First-principles data

| crystal | symmetry | method | bulk modulus [GPa] | lab value |
|---|---|---|---|---|
| Mn2O3(OH) | Pmn2_1, orthorhombic | r²SCAN+rVV10 | 135 | - |
| LaMgAl | Imma, orthorhombic | r²SCAN | 52 | - |
| Ta3B4 | Immm, orthorhombic | r²SCAN | 309 | - |
| Na2AgAs | Cmcm | r²SCAN+rVV10 | 34 | - |
| BaPt2 | P6/mmm, hexagonal | PBE | 77 | - |
| potassium fluoroboratoberyllate (KBe2(BO3)F2) | R32, rhombohedral | r²SCAN+rVV10 | 55 | bulk modulus = 32 GPa (synchrotron powder XRD to 9.7 GPa) |
| CdSi4P4Cl2 | P-3m1, trigonal | r²SCAN+rVV10 | 37 | - |
| Ti4Mo2IrCu | P4/mmm | r²SCAN | 190 | - |
| ReOs3B | P-3m1, trigonal | r²SCAN | 406 | - |
| Sc2Ni3CuSi4 | P-4m2 | r²SCAN | 150 | - |
| Re2O5(OH) | Amm2, orthorhombic | r²SCAN | 145 | - |
| Rb3WO3F3 | R3, rhombohedral | r²SCAN+rVV10 | 39 | - |
| La3MnP3Se | R3m | r²SCAN | 67 | - |
| ReBeB | Pnma, orthorhombic | PBE | 291 | - |
| shandite Co3Sn2S2 | - | r²SCAN | 113 | - |
| cobalt arsenide sulfide (CoAsS) | Pmn2_1, orthorhombic | PBE | 135 | - |
| Pd2Cu2Au5In3 | P4/mmm | r²SCAN | 131 | - |
| Ca2Ag3Pb | P-6m2, hexagonal | r²SCAN | 48 | - |
| EuIrSi3 | I4mm, tetragonal | PBE | 116 | - |
| SrBe3O4 | P-62c, hexagonal | r²SCAN | 148 | - |
| dimagnesium silicide (Mg2Si) | Fm-3m, cubic | r²SCAN | 58 | bulk modulus = 55 GPa |
| NiCo2S4 | Fd-3m | PBE | 128 | - |
| Ni3CuAlSi3 | Pmm2, orthorhombic | r²SCAN | 166 | - |
| dicesium trisulfide (Cs2S3) | Cmc2_1, orthorhombic | r²SCAN+rVV10 | 16 | - |
| Mg5N2TeCl2 | I4/mmm, tetragonal | r²SCAN+rVV10 | 42 | - |
| Li2In3 | P4/m, tetragonal | r²SCAN | 38 | - |
| Re3OsN | P-3m1, trigonal | r²SCAN | 410 | - |
| KNaCu2O4 | Pmmn, orthorhombic | r²SCAN+rVV10 | 49 | - |
| K2NaAu3Bi2 | R3m, rhombohedral | r²SCAN+rVV10 | 27 | - |
| YbCoIn5 | P4/mmm | r²SCAN | 70 | - |
| Zr6CuIn2 | P-62m, hexagonal | r²SCAN | 106 | - |
| YAgSn | P63mc | r²SCAN | 78 | - |